First-principles data

Task: estimate the DFT (PBE) result for Cd3Zn3S4Se2 in P3m1, trigonal.
Answer: computed smallest valence-to-conduction band gap at the same k-point 0.678 eV

Task: estimate the HSE06@PBE result for In3GaS6 in R3.
Answer: computed smallest valence-to-conduction band gap at the same k-point 1.206 eV

Task: estimate the hybrid DFT (HSE06) result for hexagonal-diamond Ge in P6_3/mmc, hexagonal (-3% biaxial strain in the (0001) plane, other dimensions held).
Answer: computed smallest valence-to-conduction band gap at the same k-point 0.409 eV

Task: estimate the DFT (PBEsol) result for zinc-blende InP in F-43m, cubic.
Answer: computed smallest valence-to-conduction band gap at the same k-point 0.343 eV
As measured, it has a band gap of 1.35 eV (300 K).

Q: What does HSE03 give for rock-salt SrS in Fm-3m, cubic?
A: The computed smallest valence-to-conduction band gap at the same k-point is 3.754 eV.
As measured, SrS (Fm-3m) has a smallest direct gap of 4.83 eV (NaCl type, single crystal, 2 K, direct gap at X point).

Task: estimate the HSE06@PBE result for a two-dimensional (2D) nanosheet of GaS.
Answer: computed smallest valence-to-conduction band gap at the same k-point 3.625 eV

Task: estimate the PBE0 result for MgZn2Te3 in P3m1, trigonal.
Answer: computed smallest valence-to-conduction band gap at the same k-point 2.794 eV

Q: What does GW (G0W0@PBEsol) give for Ba2HfO4 in I4/mmm, tetragonal?
A: The computed smallest valence-to-conduction band gap at the same k-point is 5.092 eV.

Q: What does GW (G0W0@PBE) give for InGaAlN3 in P3m1, trigonal?
A: The computed smallest valence-to-conduction band gap at the same k-point is 1.722 eV.

Task: estimate the DFT (PBEsol) result for cubic perovskite CaHfO3.
Answer: computed smallest valence-to-conduction band gap at the same k-point 3.938 eV

Task: estimate the DFT (r2SCAN) result for ordered Sn0.5Ge0.5 in P6_3mc, hexagonal (at 6 GPa) (remark: doubtful: the gap is so narrow that the bands may be crossed or inverted).
Answer: computed smallest valence-to-conduction band gap at the same k-point 0.055 eV

Task: estimate the hybrid DFT (HSE06) result for PbSiP2 in R3m, rhombohedral.
Answer: computed smallest valence-to-conduction band gap at the same k-point 1.660 eV

Task: estimate the HSE06@PBE result for Ba2ZnS3 in Pnma (-1% biaxial strain in the (001) plane).
Answer: computed smallest valence-to-conduction band gap at the same k-point 3.013 eV
Experiment gives unstrained Ba2ZnS3 (Pnma) a band gap of 3.18 eV (powder, optical absorption spectrum).

Task: estimate the revTPSS result for InCu7O4 in C2/m.
Answer: computed smallest valence-to-conduction band gap at the same k-point 0.587 eV

Q: What does GW (G0W0@PBE) give for InScN2 in P3m1 (-1% biaxial strain in the (0001) plane)?
A: The computed smallest valence-to-conduction band gap at the same k-point is 2.181 eV.

Task: estimate the DFT (LDA) result for Mg3PAs in Pmm2, orthorhombic (+3% biaxial strain in the (001) plane).
Answer: computed smallest valence-to-conduction band gap at the same k-point 0.841 eV

Task: estimate the WC result for K2AgBi in Cmcm (+1.5% uniaxial strain along [100], other dimensions held).
Answer: computed smallest valence-to-conduction band gap at the same k-point 0.912 eV

Q: What does GW (G0W0@PBE) give for B3 AlP (at 1.5 GPa)?
A: The computed smallest valence-to-conduction band gap at the same k-point is 4.354 eV.
In the lab, AlP (zincblende, F-43m) at ambient pressure shows a smallest direct gap of 3.63 eV (at zone centre, extrapolated to 0 K).

Task: estimate the DFT (PBE) result for HfSi2O6 in C2, monoclinic (on the lattice of GeSi2O6).
Answer: computed smallest valence-to-conduction band gap at the same k-point 5.294 eV

Task: estimate the hybrid DFT (HSE06) result for a two-dimensional (2D) nanosheet of ordered Ge0.75Sn0.25O.
Answer: computed smallest valence-to-conduction band gap at the same k-point 3.911 eV

Task: estimate the GW (G0W0@PBE) result for wurtzite AlN in P6_3mc, hexagonal (+1% uniaxial strain along [1-100]).
Answer: computed smallest valence-to-conduction band gap at the same k-point 5.568 eV
When unstrained AlN (P63mc) is measured, the band gap is 6.0 eV (direct).

Task: estimate the HSE06@PBE result for Ga4TeSe3 in P3m1 (+0.75% uniaxial strain along [11-20]).
Answer: computed smallest valence-to-conduction band gap at the same k-point 0.761 eV

Task: estimate the DFT (PBE) result for MgB2HfO6 in R-3, rhombohedral.
Answer: computed smallest valence-to-conduction band gap at the same k-point 5.159 eV

Task: estimate the LAK result for HfGeO4 in R-3m, rhombohedral.
Answer: computed smallest valence-to-conduction band gap at the same k-point 2.709 eV

Q: What does DFT (PBE) give for ordered Hg0.5Mg0.5S in P3m1, trigonal (+2% uniaxial strain along [0001], other dimensions held)?
A: The computed smallest valence-to-conduction band gap at the same k-point is 0.713 eV.

Q: What does WC give for GeHf2O6 in C222, orthorhombic (+1.5% biaxial strain in the (100) plane)?
A: The computed smallest valence-to-conduction band gap at the same k-point is 4.511 eV.

Task: estimate the TASK result for CaF2 in Fm-3m, cubic.
Answer: computed smallest valence-to-conduction band gap at the same k-point 10.56 eV
Experiment gives it a smallest direct gap of 12.1 eV (far-UV reflectance).

Task: estimate the HSE06@PBE result for NaSbTe2 in R-3m, rhombohedral (+1.2% uniaxial strain along [0001]).
Answer: computed smallest valence-to-conduction band gap at the same k-point 1.536 eV
In experiments on unstrained NaSbTe2 (alloy, Fm-3m), the band gap is 0.47 eV.

Task: estimate the DFT (PBEsol) result for SnSrTi2O6 in P4mm, tetragonal.
Answer: computed smallest valence-to-conduction band gap at the same k-point 2.254 eV

Q: What does HSE06@PBE give for ordered PtS1.5Se0.5 in P3m1, trigonal (at 1 GPa)?
A: The computed smallest valence-to-conduction band gap at the same k-point is 1.484 eV.

Q: What does hybrid DFT (HSE06) give for GaAl2N3 in P-3m1, trigonal?
A: The computed smallest valence-to-conduction band gap at the same k-point is 3.675 eV.
When GaAl2N3 (alloy, P63mc) is measured, the band gap is 4.87 eV (film, optical transmittance and reflectance).

Task: estimate the DFT (LDA) result for WMoSe4 in P-6m2 (on the lattice of WMoS4).
Answer: computed smallest valence-to-conduction band gap at the same k-point 1.340 eV
Measurements on unstrained WMoSe4 (alloy, P63/mmc) find a smallest direct gap of 1.6 eV (80 K, reflectance).